Simulation summary

formula  space group  case  theory  calculated band gap [eV]  measured
Ba24Hf5RuO36  P-3  -  HSE06 hybrid DFT  2.19  -
Hf12TiN7F  P1, #1  non-spin-polarized  r2SCAN meta-GGA  0.00  -
WNi8 intermetallic  I4/mmm, #139  -  r2SCAN meta-GGA  0.00  -
Bi7TiSi8O28  P1, #1  -  HSE06 hybrid DFT  2.85  -
Co8ScO4(PO4)3F4  P1  -  r2SCAN+U  0.90  -
Pu5AsS4  I4/m, #87  -  r2SCAN meta-GGA  0.00  -
tantalum aluminum carbide TaAl15C8  P3m1, #156  -  r2SCANh  0.00  -
Sc2Si3O9  P63/mcm, #193  -  DD-r2SCANH  7.71  -
In16SnGe7Te32  I-4, #82  -  HSEsol  0.87  -
tungsten phosphide W2P3  C2/m, #12  -  r2SCAN meta-GGA  0.00  -
radium calcium titanium oxide RaCa3Ti4O12  I4mm, #107  -  HSE06 hybrid DFT  3.75  -
BeGeN2  Pna21, #33  -  DD-r2SCANH with spin-orbit coupling  5.80  BeGeN2 (Pmc21): band gap 4.9 eV (powder, diffuse reflectance)
calcium monoaluminate  P63, #173  -  r2SCAN meta-GGA  4.97  -
cesium tin telluride Cs3SnTe3  C2/c, #15  -  HSE06 hybrid DFT  1.87  -
Ba3Si2As4  C2/c, #15  -  r2SCAN meta-GGA  1.05  -
NaBaScSi2O7  P21/m, #11  -  r2SCAN+rVV10  5.29  -